Computed values

With r2SCAN+rVV10, we obtain for the niobium indium boride NbInB [No. 63] a volume of 15.8 A^3/atom. Calculations on the W-Al compound W9Al [No. 123] with r²SCAN yield a volume of 15.8 A^3/atom. Calculations on SrCaLaCu2ZnSi3 [No. 12] with r²SCAN yield a volume of 21.6 A^3/atom. Calculations on Rb8Na3InAl4F24 [Pm-3m] with r²SCAN yield a volume of 15.1 A^3/atom. With r²SCAN, we obtain for Hf2BBi2 [No. 166] a volume of 24.6 A^3/atom. Calculations on the strontium oxide SrO2 [No. 140] with r²SCAN yield a volume of 13.6 A^3/atom. As measured, SrO2 (I4/mmm) has a volume of 13.76 Å³/atom (diffraction). Calculations on the nickel beryllium boride Ni2BeB3 [No. 63] with r²SCAN yield a volume of 7.7 A^3/atom. Calculations on the Y-Cu-Be-Al compound Y2Cu5Be2Al3 [No. 10] with r²SCAN yield a volume of 14.8 A^3/atom. Calculations on the calcium tantalum oxide CaTa2O4 [No. 187] with r²SCAN yield a volume of 12.5 A^3/atom. Calculations on Sr2ThIr8PbGe6Si2 [No. 123] with r²SCAN yield a volume of 18.4 A^3/atom. Calculations on K3Sr16Sm5As2S22 [No. 71] with r2SCAN+rVV10 yield a volume of 27.0 A^3/atom. Calculations on the magnesium zinc oxide MgZnO2 [No. 74] with HSE yield a volume of 9.5 A^3/atom. Calculations on the dysprosium hafnium carbide DyHf15C16 [No. 229] with r²SCAN yield a volume of 12.7 A^3/atom. Calculations on SrGeN2 [No. 14] with r²SCAN yield a volume of 15.2 A^3/atom. With r²SCAN, we obtain for the silver selenide AgSe [No. 63] a volume of 25.0 A^3/atom. Calculations on GaGeAsO6 [P42nm] with r²SCAN yield a volume of 9.4 A^3/atom. Calculations on GeNb2Te4 [No. 14] with r2SCAN+rVV10 yield a volume of 26.7 A^3/atom. Calculations on InAlSi2Se4S2 [No. 1] with r2SCAN+rVV10 yield a volume of 24.7 A^3/atom. Calculations on the lithium silver fluoride LiAgF4 [No. 14] with r2SCAN+rVV10 yield a volume of 12.1 A^3/atom. With HSE, we obtain for rock-salt CoO a volume of 9.6 A^3/atom. As measured, it has a volume of 9.68 Å³/atom (diffraction). Calculations on La5RhTe4 [Pccm] (no spin) with r2SCAN+rVV10 yield a volume of 32.6 A^3/atom. With r2SCAN+rVV10, we obtain for Ti3Sn4OsO16 [Pmmm] a volume of 11.3 A^3/atom. Calculations on Cu3Ga7Al4(NH3)4Se18 [C2] with rev-vdW-DF2 yield a volume of 18.3 A^3/atom. Calculations on the copper vanadium molybdenum sulfide CuVMo3S8 [No. 58] with r²SCAN yield a volume of 17.9 A^3/atom.